Computed values

formula	space group	system	method	remark	result	experimental value
YB12 (yttrium boride)	Fm-3m	in the unit cell of ZrB12	rSCAN	-	calculated band gap Eg 0.00 eV	unstrained YB12 (Fm-3m): band gap 0 eV (a metal, no gap)
wurtzite BP	-	(0001) in-plane biaxial strain of -1%	DFT-r2SCAN	-	a-axis length 3.156 Å; unit cell dimension c 5.295 Å; calculated density 3.039 g/cm3; mean NN distance 1.942 Å; smallest first-neighbour distance of phosphorus 1.942 Å; maximum first-shell bond length around phosphorus 1.976 Å	unstrained BP (sphalerite, F-43m): density 2.97 g/cm³ (theoretical (X-ray) density)
Mg2CdWTe6	Fm-3m	-	DFT-PBEsol	-	volume per atom 32.1 Å^3/atom	-
SnCSi2Te8	P3m1	-	PBE+D3(BJ)	-	volume per atom 53.7 Å^3/atom	-
Cd3ZnSe2Te2	P3m1	-	Stillinger-Weber (force field)	-	elastic constant C44 19.15 GPa; Poisson's ratio (Hill) 0.305; isotropic aggregate VP 3.664 km s⁻¹; polycrystalline transverse sound velocity 1.941 km s⁻¹; ΘD (elastic) 209.8 K	-
beta-Zn2V2O7	-	under 1.5 GPa pressure	DFT-PBE	-	a-axis length 6.743 Å; cell parameter along the b axis 8.499 Å; unit cell dimension c 5.031 Å; calculated density 4.139 g/cm3; mean NN distance 1.773 Å; smallest first-neighbour distance of vanadium 1.703 Å	-
Ti-Nb-W-Co compound Ti2NbWCo8	Pmm2	(010) in-plane biaxial strain of +2%	DFT-PBEsol	-	density of states within about 0.4 eV of the Fermi energy 1.515 states/eV per atom; spin polarization ratio near the Fermi energy -11.86 %; largest on-site spin moment 0.552 μB; half-trace of the in-plane stress tensor (compression negative) 8.279 GPa	-
TlBr (thallium bromide)	F-43m	-	DFT-PBE	-	calculated density 4.478 g/cm3; mean NN distance 3.247 Å; a-axis length 7.499 Å; mean distance d_avg of the 4 nearest atoms from the Br site 3.247 Å	TlBr (cubic, Pm-3m): density 7.56 g/cm³ (298 K)
Co9S8	Fm-3m	+1.5% biaxial strain in the (110) plane, other dimensions held	DFT-PBEsol	-	density of states within about 0.4 eV of the Fermi energy 0.432 states/eV per atom; strain energy 6.001 meV/atom; half-trace of the in-plane stress tensor (compression negative) 4.914 GPa	-
NaMgF3 (sodium magnesium fluoride)	Pnma	-	PBE+D3	-	volume per atom 11.8 Å^3/atom	volume 11.23 Å³/atom (225 K, diffraction)
In2PI	R3m	-	PBE0@PBE	-	calculated band gap Eg 2.01 eV	-
SiCO4	P2	(001) in-plane biaxial strain of +4.5%	SevenNet-0 (machine-learned potential)	-	lowest zone-center optical phonon frequency (negative if imaginary) 80.06 cm^-1	-
Ta2V2CN3	P-6m2	-	DFT-r2SCAN	doubtful: it includes the strain energy of another functional's geometry	ΔEf -0.97 eV/atom	-
Ge3C	P3m1	-	GFN1-xTB (tight binding)	-	compression modulus 95 GPa	-
W-Nb compound W3Nb	Cmmm	-	MACE-MPA-0 (machine-learned potential)	-	volume per atom 16.5 Å^3/atom	-
SiSn	P63/mmc	-	DFT-PBE	-	calculated density 5.354 g/cm3; mean NN distance 2.844 Å; a-axis length 3.844 Å; unit cell dimension c 7.116 Å; minimum distance from Sn to any other atom 2.844 Å	-
Mn-Fe-Ir-Ni compound MnFeIr3Ni3	P-4m2	-	DFT-PBEsol	-	total magnetic moment per atom 0.74 μB per atom	-
HfZrCrN3 (hafnium zirconium chromium nitride)	Imm2	under 6 GPa pressure	DFT-PBEsol	doubtful	maximum first-shell bond length around chromium 1.761 Å; volumetric strain -2.113 %	-
Pt2SbAs	P-6m2	(0001) in-plane biaxial strain of -1%	SevenNet-0 (machine-learned potential)	-	volume per atom 19.7 Å^3/atom	-
LaCuSTe	P21/c	-	DFT-r2SCAN	-	mh* (harmonic average over directions) 0.400 m_e	-
PbZnSeTe	P3m1	-	DFT-PBEsol	-	lowest zone-center optical phonon frequency (negative if imaginary) 18.40 cm^-1	-
In4N3As	Amm2	(010) in-plane biaxial strain of +1%	DFT (LDA)	-	density of states within about 0.2 eV of the Fermi energy 0.115 states/eV per atom; strain energy 1.916 meV/atom; half-trace of the in-plane stress tensor (compression negative) 1.700 GPa	-
PbTl2GeTe2	-	two-dimensional crystal	DFT-PBEsol	doubtful	work function Φ 5.22 eV	-
Pd-Fe compound Pd3Fe	C2/m	in the unit cell of Ni3Fe	DFT-PBE	-	calculated band gap Eg 0.00 eV	unstrained Pd3Fe (Pm-3m): band gap 0 eV (a metal, no gap)